Simulation summary

| formula | symmetry | system | functional | calculated band gap [eV] | experiment |
|---|---|---|---|---|---|
| B19 TiPt | Pmma | - | DFT (PBEsol) | 0.00 | - |
| InAlO3 | R3c | - | HSE06+D3(BJ) | 4.13 | - |
| TiTaW2Co12 | Amm2 | +0.75% biaxial strain in the (001) plane | DFT (PBE) | 0.00 | - |
| BaPbTi2O6 | I4/mmm | on the lattice of SrPbTi2O6 | SCAN | 2.23 | - |
| manganese selenophosphate | R-3, No. 148 | - | HSE06 hybrid DFT | 2.15 | band gap 2.5 eV |
| ordered Ge0.125Si0.875 | P-43m, No. 215 | - | DFT (PBEsol) | 0.28 | - |
| MoS2 | - | sheet, -2.4% biaxial strain in its plane | RPBE | 1.86 | - |
| SnGeSi2O8 | P3 | at 4 GPa | PBEsol+D3(BJ) | 3.16 | - |